Computed values

crystal & space group & case & theory & remark & result & measured \\
\hline
Be3ZnSeTe3 & Pm, #6 & - & DFT-PBEsol & without LO-TO splitting & maximum zone-center phonon frequency (no LO-TO splitting) 521 cm⁻¹ & - \\
CaMg & Pm-3m, #221 & keeping the CaZn lattice & DFT (r2SCAN) & - & mean nearest-neighbor separation 3.163 Å; average distance from the Mg site to its 8 nearest neighbors 3.163 Å & - \\
RuPt & P4/nmm, #129 & - & DFT (r2SCAN) & - & a 2.714 Å; c-axis length 7.839 Å; crystallographic density Dx 17.03 g/cc; mean nearest-neighbor separation 2.655 Å & - \\
MgZnCdHgSe4 & I-4 & - & DFT (r2SCAN) & - & minimum optical phonon frequency ω_min at the Γ point (imaginary modes negative) 39.58 cm⁻¹ & - \\
BaSrBiAsO6 & R3, #146 & - & DFT-PBEsol & - & minimum optical phonon frequency ω_min at the Γ point (imaginary modes negative) 54.58 cm⁻¹; average high-frequency dielectric constant 5.674; n_avg (long-wavelength limit, mean over directions) 2.382; extraordinary minus ordinary refractive index -0.073 & - \\
LuAlTa2O8 & Imm2 & - & PET-OMat-S (machine-learned potential) & - & V/N 11.8 Å³/atom & - \\
ordered SrAuAs0.75P0.25 & Imm2, #44 & - & hybrid DFT (HSE06) & - & computed energy band gap 0.71 eV & - \\
ScYInGa & P4mm, #99 & - & DFT (r2SCAN) & - & E_form -0.60 eV per atom & - \\
Pt3Pd6Tl2Cd & C2/m, #12 & - & DFT (r2SCAN) & - & E_form -0.20 eV per atom & - \\
YFe2Al2C & P4/mmm, #123 & - & DFT (LDA) & - & density of states N(E) averaged over approximately EF ± 0.4 eV 0.594 states/eV per atom & - \\
K2PtSeS & C2/c, #15 & - & EV93 & - & average high-frequency dielectric constant 5.175; n_avg (long-wavelength limit, mean over directions) 2.275 & - \\
Ba2GeI6 & R-3m, #166 & - & HSE06+D3(BJ) & without LO-TO splitting & maximum zone-center phonon frequency (no LO-TO splitting) 147 cm⁻¹ & - \\
CaZn3Te4 & Pm, #6 & - & PBEsol+U & - & effective mass of electrons 0.11 m_e & - \\
BeGa2SiN4 & I-42m, #121 & keeping the BeAl2SiN4 lattice & hybrid DFT (HSE06) & - & computed direct gap Eg,dir 5.126 eV & - \\
TlHSe & P-1, #2 & - & rVV10 & - & E_form -0.06 eV per atom & - \\
CdZn3O4 & Amm2 & - & hybrid DFT (HSE06) & - & computed direct gap Eg,dir 1.925 eV & CdZn3O4 (alloy, P63mc): band gap 2.46 eV (film, near-band-edge luminescence) \\
NbTiSi & I4/mmm, #139 & - & hybrid DFT (HSE06) & - & minimum optical phonon frequency ω_min at the Γ point (imaginary modes negative) 137.6 cm⁻¹ & - \\
BaMg2Au & R3m & - & DFT-PBEsol & - & E_form -0.37 eV per atom & - \\
V5FeRu2 & Cmmm & - & hybrid DFT (HSE06) & - & density of states N(E) averaged over approximately EF ± 0.4 eV 0.546 states/eV per atom & - \\
K3Sb & P63/mmc, #194 & - & HSE06@PBE & - & computed direct gap Eg,dir 1.033 eV & band gap 1.1 eV (hexagonal, Na3As type, n-type) \\
ordered In0.5Al0.5P & P3m1, #156 & biaxial ε∥ = -1.5%, (0001) plane & N12 & - & computed direct gap Eg,dir 1.955 eV & In0.5Al0.5P (alloy, F-43m): smallest direct gap 2.61 eV (film, 6e+17 carriers per cm³, p-type cladding layer in laser structure, photoreflectance) \\
FrLiCdTeSe & C2221, #20 & - & DFT-PBEsol & - & minimum optical phonon frequency ω_min at the Γ point (imaginary modes negative) 34.87 cm⁻¹; average high-frequency dielectric constant 5.925; n_avg (long-wavelength limit, mean over directions) 2.434 & - \\
ordered Cd0.4Hg0.6Te & R3m, #160 & biaxial ε∥ = -3%, (0001) plane & Stillinger-Weber (force field) & - & V/N 32.6 Å³/atom & - \\
NaLi2LaP2 & P-3m1 & - & DFT (LDA) & - & V/N 18.1 Å³/atom & - \\